DFT results

1. AlGaNAs (#156): PET-OMat-S (machine-learned potential) ΔEf -0.26 eV per atom
2. Si3CO8 (#12), at 8 GPa: DFT (PBE) first-shell Si bond distance (max.) 1.885 Å, change in cell volume -4.874 %
3. BiSc3O6 (#146): revPBE calculated smallest valence-to-conduction band gap at the same k-point 3.098 eV
4. Ga2SeS (P-6m2), -1% uniaxial strain along [1-100]: PET-OMAD-S+D3(BJ) (machine-learned potential) E_strained − E_unstrained 0.687 meV per atom, applied uniaxial stress (σ > 0 for tension) -1.041 GPa
5. W3TiS4Se4 (P-6m2): MACE-MPA-0 (machine-learned potential) (remark: doubtful: it includes the strain energy of another functional's geometry) ΔEf -0.73 eV per atom
6. ordered ZnSe0.25S0.75 (#215): PET-OMat-S (machine-learned potential) B0 66 GPa
7. delta-MoN (#186): SCAN N(E) within ~0.4 eV of EF 0.379 states/eV per atom
8. CdSiN2 (#156): PET-OMAD-S (machine-learned potential) B0 155 GPa
9. chalcopyrite BeSiN2: DFT (LDA) conduction-band effective mass 0.35 m_e
10. Lu2Zn17 (R-3m): DFT (PBE) ΔEf -0.19 eV per atom
11. CuHgBa2O4 (#123), +1.6% biaxial strain in the (100) plane: DFT (PBEsol) cell parameter along the c axis 9.780 Å, mass density 6.789 g/cc, average nearest-neighbour interatomic distance 2.151 Å, shortest Hg–neighbor distance in the first coordination shell 1.997 Å, first-shell Hg bond distance (max.) 1.997 Å, strain perpendicular to the (100) plane -0.990 % [experiment: unstrained CuHgBa2O4 (P4/mmm): a = 3.885, c = 9.526 Å]
12. Ga3In4N7 (#160): DFT (PBE) mass density 6.388 g/cc, average nearest-neighbour interatomic distance 2.048 Å, a-axis length 3.420 Å, cell parameter along the c axis 59.02 Å, average nearest-neighbor distance at the 4-coordinate N site 2.101 Å
13. CuCaP (#194), -0.75% biaxial strain in the (0001) plane: PET-MAD-S 1.6 (machine-learned potential) cell volume per atom 18.1 Å³ per atom
14. GaCuF4 (#166): DFT (PBE) cell volume per atom 11.4 Å³ per atom
15. Al3Ga2P2As3 (#8): DFT (PBE) (remark: doubtful: it includes the strain energy of another functional's geometry) ΔEf -0.45 eV per atom
16. NbN (Fm-3m), on the lattice of ZrN: AM05 N(E) within ~0.2 eV of EF 0.532 states/eV per atom
17. Co3Zr2Li5O10 (#1): DFT (r2SCAN) net spin moment 0.20 μB per atom
18. ordered Sb2Se0.5Te2.5, 2D sheet, +1% biaxial strain in its plane: PET-MAD-S 1.6 (machine-learned potential) min. optical phonon freq. at Γ (imag. as negative) 34.25 cm⁻¹
19. cubic SrTiO3 (Pm-3m), -1.2% biaxial strain in the (110) plane: DFT (PBE) calculated smallest valence-to-conduction band gap at the same k-point 2.119 eV [experiment: unstrained SrTiO3 (Pm-3m): smallest direct gap = 3.74 eV (photoelectrolysis quantum efficiency)]
20. AlInCu2Te4 (#82): DFT (LDA) conduction-band effective mass 0.07 m_e
21. MoZr3N4 (#187): RPBE N(E) within ~0.2 eV of EF 0.573 states/eV per atom
22. ordered Ge0.25Si0.75 (#11): DFT (r2SCAN) cell volume per atom 20.8 Å³ per atom
23. VNbZnCdO7 (#1), -2% biaxial strain in the (001) plane: r²SCAN+rVV10 reciprocal of the direction-averaged inverse hole effective mass 2.541 m_e
24. TaZr5C4Si2 (P-3m1): PET-OMat-S (machine-learned potential) ΔEf -0.83 eV per atom
25. ordered In0.25Ga0.75Sb (#115), P-4m2 order: DFT (r2SCAN) cell volume per atom 30.4 Å³ per atom
26. HfRe2 (P63/mmc), +0.75% biaxial strain in the (0001) plane: DFT (PBEsol) a-axis length 5.263 Å, cell parameter along the c axis 8.500 Å, mass density 17.95 g/cc, average nearest-neighbour interatomic distance 2.723 Å, shortest Re–neighbor distance in the first coordination shell 2.548 Å, first-shell Re bond distance (max.) 2.715 Å [experiment: unstrained HfRe2 (C14, P63/mmc): a = 5.248, c = 8.593 Å]
27. TiGeSi (#15): DFT (PBE) N(E) within ~0.2 eV of EF 0.360 states/eV per atom
28. MoW3S4Se4 (#8): PBE+D3(BJ) shortest Se–neighbor distance in the first coordination shell 2.524 Å, first-shell Se bond distance (max.) 2.539 Å
29. cubic HfSrO3 (#221): DFT (PBE) calculated smallest valence-to-conduction band gap at the same k-point 4.200 eV [experiment: HfSrO3 (Pnma): band gap = 6.1 eV (film, spectroscopic ellipsometry)]
30. B2 RhFe (Pm-3m): DFT (PBEsol) mass density 10.11 g/cc, average nearest-neighbour interatomic distance 2.568 Å, a-axis length 2.965 Å, average nearest-neighbor distance at the 8-coordinate Rh site 2.568 Å [experiment: a = 2.998 Å (cP2)]
31. CdAlGaS4 (P2), +1% uniaxial strain along [100]: DFT (PBE) cell volume per atom 23.5 Å³ per atom
32. Pb3SeTe2 (#164), at 1 GPa: DFT (PBE) a-axis length 4.517 Å, cell parameter along the c axis 11.06 Å, mass density 8.120 g/cc, average nearest-neighbour interatomic distance 3.172 Å